HSE06 hybrid DFT predicts that Ag6TeSe6 in R-3m (remark: without LO-TO splitting) has a highest phonon wavenumber at q = 0 (without LO–TO splitting) of 202 1/cm.
rVV10 predicts that Au2In2SnSb in No. 115 has a theoretical energy gap of 0.00 eV.
r2SCAN meta-GGA predicts that Zn2TiO4 in No. 12 has a volume of 11.3 A^3/atom. In the lab, Zn2TiO4 (P4322) shows a volume of 10.81 Å³/atom (diffraction).
DFT (PBEsol) predicts that ordered In0.4Ga0.6As0.2Sb0.8 in No. 160 has a theoretical energy gap of 0.00 eV.
HSE06 hybrid DFT gives WNiCu2 in P4mm (remark: without LO-TO splitting) a highest phonon wavenumber at q = 0 (without LO–TO splitting) of 259 1/cm.
LDA+U gives BaFeO3 in No. 221 (-1.5% equibiaxial strain in (001)) a volume of 11.5 A^3/atom. In the lab, unstrained BaFeO3 (R3m) shows a volume of 13.08 Å³/atom (293 K, diffraction).
r2SCAN meta-GGA predicts that Mo2CuRh in No. 123 (using the Mo2IrRh cell parameters) has a basal-plane resistivity scaling figure of merit (ρ_0λ) of 7.351 10⁻¹⁶ Ω m² and a c-axis resistivity–mean free path product of 7.638 10⁻¹⁶ Ω m².
vdW-DF3-opt2 gives defect chalcopyrite CdIn2Te4 a theoretical E_g^dir of 0.756 eV. As measured, it has a smallest direct gap of 1.25 eV (293 K, unpolarized, optical absorption).
DFT (PBEsol) gives Zn4InGaO7 in P63/mmc a volume of 11.8 A^3/atom.
DD-RSH-CAM predicts that 3R-WS2 in R3m (-2.4% uniaxial strain along [1-100], other dimensions held) has a theoretical energy gap of 1.76 eV. Experiment gives unstrained WS2 (3R, R3m) an optical gap of 2.07 eV.
EAM (force field) predicts that TiPd7 in I4/mmm (-1.2% biaxial strain in the (100) plane) (remark: without LO-TO splitting) has a highest phonon wavenumber at q = 0 (without LO–TO splitting) of 255 1/cm.
HSE06 hybrid DFT gives W3Te2S4 in No. 1 an electron effective mass of 0.65 m_e.
r2SCAN+SOC gives TiZnSb in No. 129 a near-Fermi-level density of states (DOS, window half-width ≈ 0.2 eV) of 0.855 states/eV per atom.
HSE06+D3(BJ) gives orthorhombic SiS2 a theoretical E_g^dir of 4.264 eV.
SevenNet-0 (machine-learned potential) gives CaPtGe in No. 44 (pressure: 3 GPa) a volume of 19.7 A^3/atom. In the lab, CaPtGe (Pnma) at ambient pressure shows a volume of 19.59 Å³/atom (diffraction).
MACE-MPA-0 (machine-learned potential) predicts that ordered ZnS0.4Te0.6 in No. 119 has a volume of 25.8 A^3/atom.
DFT (PBEsol) gives ScYO4 in No. 8 (remark: doubtful) an electron effective mass of 1.69 m_e.
HSE06 hybrid DFT gives ZnIn2S2Se2 in P1 (at 4 GPa) (remark: without LO-TO splitting) a highest phonon wavenumber at q = 0 (without LO–TO splitting) of 338 1/cm.
DFT (PBEsol) predicts that InB4As2P3 in No. 160 has a volume of 14.7 A^3/atom.
HISS predicts that ordered KLiSe0.5Te0.5 in No. 99 (-2.4% [110] uniaxial strain) (remark: without LO-TO splitting) has a highest phonon wavenumber at q = 0 (without LO–TO splitting) of 360 1/cm.
DFT-LDA predicts that CoSn2I6 in No. 12 has a theoretical energy gap of 0.00 eV.
r2SCAN meta-GGA gives K2WO2F4 in No. 12 a total (electronic + ionic) dielectric constant of 10.0.
MS0 gives NaFeS2 in No. 12 (remark: not the ground state; doubtful: it relaxed to a cell whose proportions differ from the given one's by over 8%) a near-Fermi-level density of states (DOS, window half-width ≈ 0.4 eV) of 0.394 states/eV per atom.
DFT (PBEsol) gives Zn2PtO4 in No. 65 a formation enthalpy of -1.03 eV/atom.
DFT (PBEsol) predicts that TaGe2 in I4/mmm has a min. optical phonon freq. at Γ (imag. as negative) of 166.7 1/cm.
GFN1-xTB (tight binding) predicts that ordered Ge0.3Si0.7 in No. 44 has a volume of 22.6 A^3/atom.
mBEEF predicts that TiFeO3 in No. 38 has a volume of 11.8 A^3/atom. As measured, TiFeO3 (R-3) has a volume of 10.53 Å³/atom (diffraction).
PET-OMAD-S (machine-learned potential) gives ordered In0.8Ga0.2As0.8Sb0.2 in No. 119 (biaxially strained by +1.5% in the (001) plane, cell otherwise fixed) a min. optical phonon freq. at Γ (imag. as negative) of 38.86 1/cm.
r2SCAN+D3(BJ)-ATM predicts that Cs2MgI4 in No. 139 has a harmonic mean of the directional hole effective masses of 0.900 m_e and a maximum phonon frequency at Γ (simulation cell) of 171.7 1/cm.
HSE06+D3 predicts that Na2TeI6 in P-31m (on the lattice of Ag2TeI6) (remark: without LO-TO splitting) has a highest phonon wavenumber at q = 0 (without LO–TO splitting) of 190 1/cm.
MACE-MPA-0+D3(BJ) (machine-learned potential) predicts that AgGaSTe in No. 9 has a volume of 25.4 A^3/atom.
optB88-vdW predicts that NbPd2 in No. 139 (remark: doubtful: it includes the strain energy of another functional's geometry) has a formation enthalpy of -0.39 eV/atom.